* trigonal Nb2W2S7Se (P3m1), uniaxial strain ε = +1.5% along [1-100]: PBE+D3(BJ) average strain perpendicular to the loading direction -0.268 %
* 8H-silicon carbide (P6_3mc), (0001) in-plane biaxial strain of -0.75%: PBE reciprocal of the direction-averaged inverse hole effective mass 0.718 mₑ, strain energy Es 2.575 meV atom⁻¹, ⟨σ∥⟩ (tension positive) -4.471 GPa; vs experimental value: unstrained SiC (phase not stated): hole mass = 1 m_e
* NaO (P42/mmc): LDA cell volume per atom 15 Å³ per atom; vs experimental value: NaO (P-62m): volume = 12.48 Å³/atom (diffraction)
* rhombohedral magnesium aluminate (MgAl2O4) (R3m), (0001) in-plane biaxial strain of -1%: HSE06@PBE calculated minimum direct band gap 6.290 eV
* CuO (P42/mmc): AM05 ΔHf -0.5 eV atom⁻¹; vs experimental value: CuO (C2/c): formation enthalpy = -37.1 kcal/mol (298 K)
* monoclinic SrSnS2 (P2_1/c), in the BaSnS2 lattice: PBEsol mean electronic dielectric constant ε∞ 8.068, direction-averaged n(0) 2.840
* monoclinic TiPtS4 (P2/m): rev-vdW-DF2 calculated minimum direct band gap 0.325 eV
* 2H-tungsten diselenide: GW (G0W0 from PBE) (remark: doubtful) calculated minimum direct band gap 1.944 eV; vs experimental value: smallest direct gap = 1.69 eV (as the energy of the A exciton, extrapolated to 0 K, by reflectance contrast spectroscopy, on a flake 20 nm thick)